Task: estimate the PBE result for TaNbP₂ (P3m1).
Answer: ρ_calc 7.128 g cm⁻³, mean nearest-neighbour (NN) spacing 2.418 Å, a-axis length 3.425 Å, unit cell dimension c 7.701 Å and ⟨d⟩ from the P site to its 4 NNs 2.436 Å

Task: estimate the HSE06 result for an isolated sheet of GeBiSbTe₄ (+3% uniaxial strain along a shortest lattice vector).
Answer: calculated electronic band gap 1.02 eV

Q: What does PBE give for cubic zirconium carbide?
A: The DOS at EF is 0.153 states/eV per atom and the average Fermi velocity is 5.471 10⁵ m/s.

Task: estimate the PBEsol result for InAlO₃ (P6₃/mmc) (+1% biaxial strain in the (0001) plane, other dimensions held).
Answer: ε(0) 10.8

Task: estimate the PBE result for PFeNi2O6 (R3).
Answer: volume 9.1 Å³ per atom

Task: estimate the PBEsol0 result for YScB₄N₆ (Cm).
Answer: calculated minimum direct energy gap 4.040 eV

Q: What does PBEsol give for Sr₂RuSnO₆ (I4/m) (+0.8% biaxial strain in the (001) plane)?
A: The strain component in the direction normal to (001) is -0.559 %.

Task: estimate the HSE06 result for tetragonal PbTiO3 (P4mm).
Answer: calculated minimum direct energy gap 3.339 eV

Task: estimate the PET-OMat-S (machine-learned potential) result for MgFePd (Imma).
Answer: formation enthalpy -0.18 eV per atom

Q: What does HSE06@PBE give for Mg₂ZnO₃ (Immm) (+2% biaxial strain in the (010) plane)?
A: The calculated electronic band gap is 4.25 eV.

Q: What does PBE+U give for ZnLa₂TiO₆ (R3̄)?
A: The calculated electronic band gap is 3.45 eV.
As measured, ZnLa2TiO6 (P21/c) has a band gap of 3.9 eV (powder, diffuse reflectance).

Task: estimate the SevenNet-0+D3(BJ) (machine-learned potential) result for ZrTiN2Cl2 (Pmm2).
Answer: volume 18.2 Å³ per atom

Task: estimate the PBEsol result for Zr₂Hf₃N₅ (I4/mmm).
Answer: volume 11.5 Å³ per atom

Task: estimate the PBE result for ZrWN2 (P-6m2) (+3% uniaxial strain along [0001]).
Answer: a-axis length 2.952 Å, unit cell dimension c 5.956 Å, ρ_calc 11.20 g cm⁻³, mean nearest-neighbour (NN) spacing 2.206 Å, minimum first-shell distance around W 2.145 Å and maximum distance from W to its first-shell neighbors 2.145 Å

Q: What does PBE give for Sr2HfRuO6 (P4/mcc) (+2.4% biaxial strain in the (001) plane, other dimensions held) (remark: doubtful)?
A: The magnetic moment is 0.20 μB per atom.

Task: estimate the r2SCAN result for Sr2GaSbO6 (Fm-3m).
Answer: ρ_calc 6.265 g cm⁻³, mean nearest-neighbour (NN) spacing 2.134 Å, a-axis length 7.887 Å and ⟨d⟩ from the Ga site to its 6 NNs 1.974 Å
Measurements on it find a = 7.892 Å (cubic). Measurements on Sr2GaSbO6 (tetragonal, I4/m) find a density of 6.22 g/cm³.

Q: What does PET-OMat-S (machine-learned potential) give for AlGaS₃ (R3c)?
A: The volume is 18.1 Å³ per atom.

Task: estimate the PET-OMat-S (machine-learned potential) result for HfNb₃Mo₂C₃ (P3m1).
Answer: bulk elastic modulus 210 GPa

Task: estimate the r2SCAN result for Mg4MnNi3O8 (R-3m).
Answer: magnetic moment 0.69 μB per atom

Task: estimate the LDA result for beta-TaNO (P2₁/c) (-0.8% biaxial strain in the (010) plane).
Answer: volume 10.3 Å³ per atom
Measurements on unstrained TaNO (P21/c) find a volume of 10.66 Å³/atom (diffraction).

Q: What does HSE03 give for In₂AlP₃ (I4̄m2)?
A: The calculated minimum direct energy gap is 1.799 eV.

Q: What does r2SCAN give for a sheet of Mn2AsPS6 (remark: doubtful: the gap is so narrow that the bands may be crossed or inverted)?
A: The calculated electronic band gap is 0.05 eV.

Q: What does AM05 give for zinc-blende aluminum phosphide?
A: The calculated electronic band gap is 1.52 eV.
In the lab, it shows a band gap of 2.5 eV (4 K, excitonic edge of the indirect gap).

Task: estimate the r2SCAN result for Sr₂ZrHfO₆ (P4/mmm).
Answer: volume 14.1 Å³ per atom